DFT results

DFT-PBEsol run on cadmium telluride (CdTe), -0.8% uniaxial strain along [110] finished: average volume per atom = 34.1 Å³/atom [measured: unstrained CdTe (F-43m): volume 34.01 Å³/atom (diffraction)]
N12 run on ferroelectric LiNbO3 [R3c], +1% biaxial strain in the (11-20) plane finished: elastic strain energy = 1.117 meV atom⁻¹, ⟨σ∥⟩ (tension positive) = 2.391 GPa
DFT-r2SCAN run on K2SnBrI3 [No. 71] finished: direction-averaged hole mass mh (harmonic mean) = 0.129 m_e
DFT-PBEsol run on HfTi2Zn [P4/mmm] finished: wavenumber of the lowest-lying optical phonon at the Brillouin zone centre (negative if imaginary) = 145.8 cm-1, phonon-induced electrical resistivity parallel to the basal plane at 300 K = 48.55 μΩ·cm, c-axis ρe-ph at 300 K = 53.10 μΩ·cm, EPC constant λ = 0.388, electronic mean free path at T = 300 K = 3.712 nm
GFN1-xTB (tight binding) run on Nb4S3Se5 [No. 156] (remark: doubtful: it relaxed to a cell whose proportions differ from the given one's by over 8%) finished: average volume per atom = 16.9 Å³/atom
DFT-HSE06 run on MgSnCl6 [No. 148] finished: Debye temperature from elastic constants = 279.8 K
WC run on Ca4PbTe5 [No. 139] finished: calculated minimum vertical band gap = 1.329 eV
r2SCAN+rVV10 run on BaIrNiAu [No. 160] finished: average volume per atom = 22.6 Å³/atom
PET-MAD-S 1.6 (machine-learned potential) run on AgHg2InS4 [No. 121], +1% uniaxial strain along [001] finished: average volume per atom = 25.4 Å³/atom
DFT-r2SCAN run on Ge2N2O [No. 36], +1% uniaxial strain along [010] finished: longest O bond length in the first coordination shell = 1.758 angstrom, mean ε_trans = -0.143 %
r2SCAN+D3(BJ)-ATM run on MgHfZrIn3 [No. 139] (remark: doubtful: the cell and its end members may not have kept one structure) finished: formation energy referenced to the P4/mmm phases of MgHf2In3 and MgZr2In3 = 0.409 meV atom⁻¹
DFT-r2SCAN run on Mn2SnS4 [No. 65], +0.75% shear strain between [010] and [100] (remark: without LO-TO splitting) finished: highest optical phonon frequency at Γ = 307 cm-1
PET-OMat-S (machine-learned potential) run on Y5Co4Cu [No. 123] finished: wavenumber of the lowest-lying optical phonon at the Brillouin zone centre (negative if imaginary) = 41.90 cm-1
DFT-HSE06 run on LaCuP [No. 109] finished: calculated band gap = 0.00 eV
DFT-HSE06 run on gadolinium pyrosilicate (Gd2Si2O7) [No. 12], at 5 GPa (remark: without LO-TO splitting) finished: highest optical phonon frequency at Γ = 1091 cm-1
DFT-HSE06 run on IrAl3 [No. 13], on the lattice of AgAl3 finished: calculated band gap = 0.00 eV
DFT-HSE06 run on CsRb2NaF4 [No. 44] finished: average electron effective mass = 0.52 m_e
rev-vdW-DF2 run on SrAuSn2Si [No. 107] finished: E_f = -0.33 eV per atom
HSE06+D3(BJ) run on AsOBr [No. 129] finished: calculated band gap = 2.20 eV
SevenNet-0 (machine-learned potential) run on Hf4ON [Cmmm] finished: wavenumber of the lowest-lying optical phonon at the Brillouin zone centre (negative if imaginary) = -43.66 cm-1
DFT-PBEsol run on ZrGa [No. 123] finished: calculated band gap = 0.00 eV
DFT-HSE06 run on Cu3AsSe2S2 [No. 35] finished: electronic density of states near the Fermi level (within about 0.4 eV) = 0.188 states/eV per atom, formation energy referenced to the P-43m phases of Cu3AsS4 and Cu3AsSe4 = 7.782 meV atom⁻¹
DFT-HSE06 run on PbSiO4 [I-4] finished: average volume per atom = 18.6 Å³/atom
MACE-MPA-0 (machine-learned potential) run on TiRuAl [No. 63] (remark: without LO-TO splitting) finished: highest optical phonon frequency at Γ = 346 cm-1
DFT-PBEsol run on gamma-Ge3N4 [Fd-3m], -1% uniaxial strain along [001] finished: average volume per atom = 9.9 Å³/atom
rVV10 run on BaRh2Sb2 [I4/mmm] finished: average volume per atom = 25.8 Å³/atom
DFT-r2SCAN run on HfCo3 [No. 221] finished: total magnetic moment per atom = 0.71 μB per atom [measured: HfCo3 (C15, Fd-3m): saturation moment per atom 0.09 μB]
optB88-vdW run on ZrZnSn2 [No. 123] finished: average volume per atom = 21.6 Å³/atom
DFT-PBEsol run on MgCd2Zn3Se6 [Cm] finished: wavenumber of the lowest-lying optical phonon at the Brillouin zone centre (negative if imaginary) = 37.69 cm-1
r2SCAN+rVV10 run on Zn3In2O6 [No. 160] finished: E_f = -1.69 eV per atom
DFT-PBEsol run on Ga2AlBAs4 [P3m1], on the lattice of Ga2AlBP4 finished: wavenumber of the lowest-lying optical phonon at the Brillouin zone centre (negative if imaginary) = 24.42 cm-1
DFT-HSE06 run on Ga3P2As [No. 156], +3% biaxial strain in the (0001) plane finished: calculated minimum vertical band gap = 1.636 eV